PBEsol run on tetragonal CaNi2Sb2 in I4/mmm finished: mean atomic volume = 19.8 Å³ per atom
r2SCAN run on cubic Cu7Cd in Fm-3m, +0.75% uniaxial strain along [001] finished: mean atomic volume = 12.6 Å³ per atom
r2SCAN+D3(BJ) run on trigonal VSnS3Se in P3m1 finished: mean atomic volume = 20.6 Å³ per atom
MACE-MPA-0 (machine-learned potential) run on tetragonal Sc2TiPd in P4/mmm finished: mean atomic volume = 19.0 Å³ per atom
r2SCAN run on alpha-Mg2V2O7 in P21/c finished: mean atomic volume = 11.7 Å³ per atom [observed: volume 11.74 Å³/atom (diffraction)]
rev-vdW-DF2 run on triclinic Te2O3F2 in P-1, +3.6% uniaxial strain along [100] finished: mean atomic volume = 14.5 Å³ per atom
OFR2 run on wurtzite CdSe finished: mean atomic volume = 28.3 Å³ per atom [observed: volume 28.05 Å³/atom (diffraction)]
PET-OMat-S (machine-learned potential) run on trigonal SnGe2STe2 in P-3m1 finished: mean atomic volume = 26.4 Å³ per atom
PET-OMat-S (machine-learned potential) run on orthorhombic YScInN3 in Imm2, -0.75% uniaxial strain along [001] finished: mean atomic volume = 13.1 Å³ per atom
PBEsol run on BaCo2Ge in P63/mmc, at 3 GPa finished: mean atomic volume = 19.3 Å³ per atom
r2SCAN+D3(BJ) run on monoclinic C18H10Cl2As2O4 in P21/c finished: mean atomic volume = 11.3 Å³ per atom
HSE06 run on trigonal RbNaIrF6 in P312 finished: mean atomic volume = 18.9 Å³ per atom